Simulation summary

We ran PBEsol on YScPd2 (Fm-3m) and found that its ΘD (elastic) is 251.8 K.
We ran HSE12s on ErTeF (P4/nmm) and found that its largest atomic spin magnetic moment is 2.543 Bohr magnetons.
When Ti3Cu2 (I4/mmm) is calculated with SevenNet-0 (machine-learned potential), the formation enthalpy is -0.13 eV per atom.
When CdZnGe2As4 (I-4) is calculated with PBEsol (remark: without LO-TO splitting), the highest optical phonon frequency at Γ is 264 cm⁻¹.
We ran r2SCAN+rVV10 on InAl3P3Sb (Pmm2) (biaxial ε∥ = +1.5%, (001) plane) and found that its theoretical band-gap energy is 1.22 eV.
When trigonal barium disilicide (ε_[0001] = +2.4%, uniaxial) is calculated with r2SCAN (remark: without LO-TO splitting), the highest optical phonon frequency at Γ is 403 cm⁻¹. In experiments on BaSi2 (orthorhombic, Pnma), the highest zone-centre phonon is 486 cm⁻¹ (film, Raman microscopy).
We ran HISS on Ca2RhCuGa (Imm2) (P = 0.5 GPa) and found that its theoretical band-gap energy is 0.00 eV.
When rock-salt GaN (Fm-3m) (+4.5% biaxial strain in the (110) plane) is calculated with LDA, the theoretical band-gap energy is 0.00 eV. Experimentally, unstrained GaN (phase not stated) has a band gap of 3.5 eV (300 K, direct, approximate).
When Mg2ZnO3 (Immm) is calculated with PBEsol, the volume per atom is 9.5 Å^3/atom.
We ran PBEsol on NaAlSn2O6 (R3) and found that its static dielectric constant is 11.0.
We ran LDA on Mg2AuAg (P4/mmm) and found that its average DOS within approximately ±0.2 eV of the Fermi level is 0.270 states/eV per atom and its mean carrier speed at the Fermi energy is 12.08 10⁵ m/s.
We ran PBEsol on CoSnF6 (R-3) (remark: without LO-TO splitting) and found that its highest optical phonon frequency at Γ is 548 cm⁻¹.
When thallium hexafluoroantimonate (R-3m) ([1-100], [11-20] shear strain component = +4.5%) is calculated with PBEsol, the theoretical min. direct gap is 4.480 eV.
When Sc4CS2 (Cmmm) (with the lattice vectors of Y4CS2) is calculated with HSE03, the average DOS within approximately ±0.2 eV of the Fermi level is 0.660 states/eV per atom.
We ran r2SCAN on LiLa2TaS4O2 (P1) and found that its min. optical phonon freq. at Γ (imag. as negative) is 84.47 cm⁻¹, its direction-averaged optical dielectric constant is 6.117 and its isotropically averaged refractive index n(λ → ∞) is 2.473.
When nickel monoboride (I41/amd) is calculated with r2SCAN, the formation enthalpy is -0.23 eV per atom. As measured, NiB (orthorhombic, Cmcm) has a formation enthalpy of -46.4 kJ/mol, or -0.24 eV/atom (298 K).